Calculated properties

Formula; Space group; System; measured; Method; Remark; Result
(100)-oriented SiGeN2O surface; P21; 9.5 Å slab; -; DFT-r2SCAN; -; electron affinity 3.5 eV
(001)-oriented scheelite-type zirconium germanate surface; -; 7.9 Å slab; -; PET-OMat-S+D3(BJ) (machine-learned potential); -; surface energy 1.2 J/m²
titania (TiO2); Pnma; -; TiO2 (P42/mnm): volume = 10.41 Å³/atom (diffraction); Buckingham (force field); doubtful: it relaxed to a cell whose proportions differ from the given one's by over 8%; volume 17 Å³ per atom
molybdenum disulphide (MoS2); -; In incorporated on the Mo sublattice in a sheet, substitution level 1/12; -; DFT-HSE06; doubtful: the step to a band edge, which was taken from another method's bands, may not hold here; "calculated widest gap near the Fermi level 1.050 eV; calculated gap between filled and empty levels 1.050 eV"
SiO2; -; (0001) film, about 7 Å thick, with S for the outermost O; -; HSE06@PBE; -; ionization energy 8.0 eV
(111)-oriented cubic magnesium stannide surface; -; 7.9 Å slab; -; revPBE; doubtful: it includes the strain energy of another functional's geometry; surface energy 0.4 J/m²
2H-tin(IV) sulfide; -; 2D sheet, 5-layer-thick film; SnS2 (P-3m1): ionisation energy = 6.44 eV (single crystal, 300 K, slight surface contamination, possible band bending, XPS); vdW-DF-cx; -; ionization energy 6.6 eV
SrTa3C6; R3m; -; -; PET-MAD-S 1.6 (machine-learned potential); -; formation energy 0.0 eV per atom
Ni2CuSn; Amm2; Pb incorporated on the Sn sublattice (site 1 of 2), substitution level 1/8; -; DFT-PBE; -; "lattice constant a 4.305 Å; lattice constant b 5.377 Å; lattice constant c 9.384 Å; mean distance from the doped site to its 12 nearest neighbours 2.731 Å; change in volume per atom 0.862 %"
zinc silicate (Zn2SiO4); Pbam; (010)-oriented surface, 9.4 Å slab; -; DFT-PBEsol; -; electron affinity 3.7 eV
MnFePtNi; R3m; -; -; DFT-PBEsol; not the ground state; magnetic moment 1.7 μB per atom
TiV2NbO8; Pmmm; -; -; DFT-PBEsol; -; volume 10 Å³ per atom